1. Pb3ZrTi2O9 (P4mm): MS2 calculated energy gap 2.08 eV
2. Ag₃SBr (R3, no. 146): r²SCAN calculated energy gap 0.97 eV [lab value: Ag3SBr (cubic anti-perovskite, Pm-3m): band gap = 0.97 eV (film, photothermal deflection spectroscopy)]
3. lutetium niobium oxide LuNbO₄ (P4̄m2, no. 115), external pressure of 12 GPa: GGA-PBE calculated energy gap 1.23 eV
4. Mg₂Zn₄SSe₅ (P3m1, no. 156), (0001)-plane biaxial strain: +1.6%: mBJ calculated energy gap 2.91 eV
5. hexagonal BN, (0001)-plane biaxial strain: +1.5%: LDA calculated energy gap 3.27 eV [lab value: unstrained BN (hexagonal, P63/mmc): band gap = 6.4 eV (approximate)]
6. alpha-Si₃N₄: HSE06@PBE calculated energy gap 6.10 eV [lab value: optical gap = 5.6 eV (powder, diffuse reflectance edge)]
7. hafnium tungsten oxide HfWO₅ (Pmm2, no. 25), (001)-plane biaxial strain: +1%: HSE06@PBE calculated energy gap 1.55 eV
8. LaSi₂TaO₈ (I4̄m2, no. 119), external pressure of 7.5 GPa: GGA-PBEsol calculated energy gap 3.12 eV
9. GeSi₂ (C2/c, no. 15), (001)-plane biaxial strain: -3.6%: GGA-PBEsol (remark: doubtful: the gap is so narrow that the bands may be crossed or inverted) calculated energy gap 0.11 eV
10. CaF2 (Fm-3m), -0.5% biaxial strain in the (001) plane: GGA-PBEsol calculated energy gap 6.95 eV [lab value: unstrained CaF2 (Fm-3m): optical gap = 11.11 eV (single crystal, synchrotron normal-incidence reflectance)]
11. lead bismuth tantalum oxide Pb₂BiTaO₆ (Pmm2, no. 25): rev-vdW-DF2 calculated energy gap 1.34 eV
12. KNbCl6 (F-43m), +2.4% biaxial strain in the (001) plane: LDA calculated energy gap 1.73 eV
13. TiMoSi2 (Pmc21), +2.25% biaxial strain in the (100) plane: optB88-vdW calculated energy gap 0.00 eV
14. zinc-blende Sn₀.₅Ge₀.₅: SCAN calculated energy gap 0.00 eV
15. gallium aluminum oxide GaAlO₃ (R32, no. 155), external pressure of 2.5 GPa: GW (G0W0@PBE) calculated energy gap 6.05 eV [lab value: GaAlO3 (alloy, R-3c): band gap = 6.45 eV (film, XPS energy-loss onset)]
16. Zr₂PbSiO₈ (I4̄, no. 82): GGA-PBEsol calculated energy gap 1.94 eV
17. LaLu2NbO7 (Cmcm): HSE06@PBE calculated energy gap 5.03 eV
18. W3MoO12 (Cm), at 7.5 GPa: r²SCAN (remark: doubtful: the cells may differ in a second way, such as a distortion that only some of them made, so their differences needn't come from the stated change) calculated energy gap 1.59 eV
19. ordered Hf₀.₅Ti₀.₅O₂ (I4̄m2, no. 119), uniaxial [001] strain of +3%, laterally clamped: GW (G0W0@PBE) calculated energy gap 4.04 eV [lab value: Hf0.5Ti0.5O2 (orthorhombic, Pbcn): optical gap = 3.42 eV (film, annealed, indirect allowed transition, XPS Hf:Ti 0.38:0.62, optical absorption)]
20. magnesium strontium oxide MgSrO₄ (I422, no. 97): PBEsol+D3 calculated energy gap 2.39 eV
21. ordered Si₀.₁₂₅Ge₀.₈₇₅ (P3m1, no. 156), uniaxial [0001] strain of -4.5%, laterally clamped: GGA-PBEsol calculated energy gap 0.00 eV
22. ordered MgBr₁.₅I₀.₅ (P3m1, no. 156): GW (G0W0@PBE) calculated energy gap 4.78 eV
23. orthorhombic-I HfO₂, (001)-plane biaxial strain: +1.6%: HSE06@PBE calculated energy gap 5.84 eV [lab value: unstrained HfO2 (phase not stated): band gap = 5.8 eV (approximate value)]
24. cubic PbTiO₃ (Pm3̄m, no. 221): LDA calculated energy gap 1.52 eV
25. indium aluminum nitride InAl₂N₃ (Cm, no. 8): PBE+D3(BJ) calculated energy gap 1.71 eV
26. Co2NiAg2CuAl6 (Pmm2): GGA-PBE calculated energy gap 0.00 eV
27. In2GaAs2Sb (P-3m1), -0.8% biaxial strain in the (0001) plane: r²SCAN calculated energy gap 0.00 eV
28. Cd₄SSe₂Te (Pm, no. 6), (001)-plane biaxial strain: +2%: HSE06@PBE calculated energy gap 1.02 eV
29. barium hafnium zirconium oxide Ba₂HfZrO₆ (Fm3̄m, no. 225): PBE0 calculated energy gap 5.64 eV
30. tin zinc sulfide Sn₇ZnS₈ (Cm, no. 8): HSE06@PBE calculated energy gap 0.94 eV
31. cadmium zinc tin oxide CdZnSnO₄ (Pmc2₁, no. 26), external pressure of 4 GPa: HSE06@PBE calculated energy gap 2.28 eV
32. AgBiI4 (Imma), +3% shear strain between [100] and [001]: GGA-PBE calculated energy gap 0.99 eV [lab value: unstrained AgBiI4 (rudorffite, hexagonal setting, R-3m): band gap = 1.72 eV (powder, UV-vis diffuse reflectance)]